Simulation summary

At the optB88-vdW level, a Mo-for-Hf substitution (site 2 of 2) in Hf2Zr2WC5 [R3m, no. 160] (1 out of 6) (remark: doubtful: the cells may differ in a second way, such as a distortion that only some of them made, so their differences needn't come from the stated change) shows a density of states within about 0.4 eV of the Fermi level of 0.264 states/eV per atom. At the r²SCAN level, a neutral N-on-C antisite (next to 3 Hf and 3 V) in Hf5VC2N4 [P3m1, no. 156] (simulation box of 48 atoms) (remark: doubtful) shows a mean outward shift of the defect site's first shell of neighbours of 0.070 Å. According to HSE06, HfNb2WSi2 [Fmm2, no. 42] has a density of states within about 0.4 eV of the Fermi level of 0.476 states/eV per atom. According to LDA, the neutral Ag vacancy (next to 9 Ag and 3 Cu) in Ag3Cu2 [R-3m, no. 166] (simulation box of 35 atoms) has a density of states within about 0.4 eV of the Fermi level of 0.288 states/eV per atom. According to HSE06, the (11-20) surface of NdTlS2 [R-3m] (4.1 Å film) (remark: doubtful: this k-mesh is coarse for a metal) has an ionization energy of 5.5 eV. Experiment gives AgInSe2 (I-42d) a formation enthalpy of -241.8 kJ/mol, or -0.6265 eV/atom. According to PBEsol, AgInSe2 [Pna21, no. 33] has a formation energy of -0.4 eV/atom. According to HSE06, the (11-20) surface of RuCoNi2 [P-6m2] (3.8 Å film) (remark: doubtful: the run may have ended in a false, metastable or unconverged electronic or spin state) has a work function of 4.2 eV. According to PBEsol, Ba2PtAl2 [R-3m] has a lattice constant a of 4.295 Å, a lattice constant c of 30.25 Å, a density of 5.397 g/cm³, a mean distance to the nearest neighbour of 2.882 Å and a shortest distance between two atoms of 2.550 Å. Experimentally, ScBiO3 (C2) has a volume of 13.73 Å³/atom (diffraction). At the r2SCAN+D3(BJ)-ATM level, ScBiO3 [Pnma, no. 62] shows a volume of 13 Å³/atom. At the r²SCAN level, a neutral Si vacancy in LaCu6Si2 [P4/mmm] (36-atom cell) shows a mean outward shift of the defect site's first shell of neighbours of 0.024 Å and a largest shift of a host atom of 0.103 Å. At the PBEsol level, an Au-for-Pt substitution in Fe6CoPt [I4/mmm, no. 139] (1 out of 4) shows a lattice constant a of 5.761 Å, a lattice constant c of 5.741 Å, a mean distance from the doped site to its 8 nearest neighbours of 2.510 Å and a change in volume per atom of 0.466 %. According to r²SCAN, a sheet of Sr2TeBr2 [R-3m] (1 layer) has an electron affinity of 2.8 eV. According to HSE12s, the (10-11) V2Pd2C surface [R-3m, no. 166] (t_film = 7.3 Å) (remark: doubtful: it includes the strain energy of another functional's geometry) has a surface energy of 1.9 J/m2. At the r²SCAN level, the (110) fluorite-type BaF2 surface (t_film = 4.3 Å) shows an electron affinity of 0.5 eV. According to PBEsol, the (100) surface of HfTi4MoN6 [C2/m] (4.5 Å film) has a work function of 3.6 eV. According to PBEsol, DyY3Ni2Ge6 [P6/mmm, no. 191] has a formation energy of -0.8 eV/atom. According to N12-SX, the (010) surface of Si5CGe4 [Cm] (5.6 Å film) (remark: doubtful: this k-mesh is coarse for a metal) has a work function of 4.9 eV. At the r²SCAN level, the (100) surface of TaFe2Pt [I-4m2] (3.7 Å film) (remark: doubtful: it includes the strain energy of another functional's geometry) shows a surface energy of 2.7 J/m2. At the HSE06 level, Pt3NiAl4 [P4/mmm] shows a density of states within about 0.4 eV of the Fermi level of 0.292 states/eV per atom. According to HSE06, the (010) InGa2Sb3 surface [C2221, no. 20] (t_film = 9.4 Å) (remark: doubtful: it includes the strain energy of another functional's geometry) has a surface energy of 0.3 J/m2. At the AM05 level, Hf substituting for Al in B2 NiAl [Pm-3m] (12.5% Hf) shows a density of states within about 0.4 eV of the Fermi level of 0.492 states/eV per atom. At the mBEEF level, BaPt2As2 [I4/mmm] shows a density of states within about 0.4 eV of the Fermi level of 0.442 states/eV per atom. According to optB88-vdW, MgAgInSe3 [Cm, no. 8] (remark: doubtful: the gap is so narrow that the bands may be inverted) has a mean electron effective mass of 0.09 m_e. At the PBEsol+D3(BJ) level, an atomically thin sheet of SbSeCl [R-3m, no. 166] (number of layers: 2) shows a mean electron effective mass of 0.17 m_e. According to EV93, S substituting for Cl in Rb2AuCl [R-3m] (1 in 7) has a net spin moment of the cell of 1.006 μB. According to PBEsol, a Bi-for-Se substitution in CuAlSeTe [I212121, no. 24] (1 out of 8) has a substitution energy of 2.2 eV. Experimentally, bulk TlGaSe2 (monoclinic, C2/c) has a band gap of 1.95 eV (indirect). At the LDA level, the (100) surface of TlGaSe2 [I4/mcm] (4.0 Å film) shows a theoretical band gap of 0.8 eV. According to r²SCAN, the (100) surface of Au4In2SnSb [I4/mmm] (5.6 Å film) has a mean distance to the nearest neighbour of 2.792 Å, a distance between the film's outermost nuclei of 2.980 Å and a shortest distance between two atoms of 2.746 Å. At the PBEsol level, a Pt-for-Ir substitution in TiIrCoAl [F-43m, no. 216] (1 out of 8) shows a substitution energy of 0.2 eV. At the r²SCAN level, the (10-10) ScAg3Zn2 surface [P63/mmc, no. 194] (t_film = 11.6 Å) shows a work function of 4.3 eV. At the LDA level, Sc5Bi [Cmmm, no. 65] shows a theoretical band gap of 0.0 eV. At the r2SCAN+SOC level, a neutral Zr-on-Ti antisite (next to 8 Si, 2 Ti and 2 Zr) in ZrTi3V2Si6 [Pm] (24-atom cell, from the pure elements) (remark: doubtful: it includes the strain energy of another functional's geometry) shows a formation energy of 0.2 eV.